Calculated properties

When InB3N4 (Imm2, orthorhombic) is calculated with LAK, the calculated direct gap Eg,dir is 0.770 eV.
When tetragonal gamma-LiAlO2 is calculated with LDA (remark: doubtful: it includes the strain energy of another functional's geometry), the E_form is -3.0 eV per atom. In the lab, it shows a formation enthalpy of -1190 kJ/mol, or -3.08 eV/atom (298 K, Kubaschewski's thermochemical tables).
When Hf4WC5 (R-3m, rhombohedral) is calculated with MACE-MPA-0 (machine-learned potential) (remark: without LO-TO splitting), the highest optical phonon frequency at Γ is 685 cm-1.
We ran LDA on InGa2As3 (Imm2, orthorhombic) (remark: doubtful: the gap is so narrow that the bands may be crossed or inverted) and found that its calculated band gap Eg is 0.1 eV.
We ran PBEsol on CeHgSn (P63mc) and found that its E_form is -0.5 eV per atom.
We ran PBE on In4AlGaSb6 (P3m1, trigonal) (biaxially strained by -2.4% in the (0001) plane, cell otherwise fixed) (remark: doubtful) and found that its strain energy is 12.84 meV per atom.
We ran PBEsol on Hf2MoVO8 (Cmm2) and found that its density is 7.667 g/cm^3, its ⟨dNN⟩ is 1.990 angstrom, its unit-cell edge length a is 6.651 angstrom, its b lattice parameter is 6.695 angstrom, its unit cell dimension c is 6.147 angstrom and its mean Mo-site bond distance (CN = 6) is 1.986 angstrom.
We ran PET-MAD-S 1.6 (machine-learned potential) on Pb2SSe (R-3m, rhombohedral) ((0001) biaxial strain, ε = +1%) and found that its lowest zone-center optical phonon frequency (negative if imaginary) is 45.03 cm-1.